DFT results

- CaInP (#156): DFT (PBEsol) lowest optical phonon frequency at Γ (imaginary shown as negative) 136.2 cm⁻¹
- EuAgSeF (#129), uniaxially strained by +3% along [110], zero transverse strain: HSE06 hybrid DFT total magnetic moment per atom 1.75 μB per atom
- BeCuAgSiS₄ (#82): r2SCAN meta-GGA ΔH_f -0.65 eV atom⁻¹
- β-GaS (P63/mmc), +1.5% uniaxial strain along [0001]: HSE06+D3(BJ) calculated minimum direct band gap 2.873 eV [measured: unstrained GaS (P63/mmc): smallest direct gap = 2.92 eV (modulated reflectance at room temperature)]
- ZrSSe (#186): HSE06+D3(BJ) calculated minimum direct band gap 1.949 eV
- Pt₄ZnGe₂ (#123): vdW-DF3-opt2 near-Fermi-level density of states (DOS, window half-width ≈ 0.2 eV) 0.311 states/eV per atom
- MoSn₃S₆Se₂ (#12): PET-OMat-S (machine-learned potential) lowest optical phonon frequency at Γ (imaginary shown as negative) 38.49 cm⁻¹
- rock-salt GaTe: MS2 near-Fermi-level density of states (DOS, window half-width ≈ 0.4 eV) 0.354 states/eV per atom
- RhScBr6 (C2): r2SCAN+D3(BJ) (remark: doubtful) harmonic mean of the directional hole effective masses 2.402 mₑ
- HgGaBr₄ (#2), at 3 GPa: rVV10 lowest optical phonon frequency at Γ (imaginary shown as negative) 24.39 cm⁻¹
- In4GaAl3P8 (I-4m2): TASK electron band mass 0.29 mₑ
- LiLa₂C₃O₉F (#187): DFT (PBEsol) volume per atom 11.6 Å^3/atom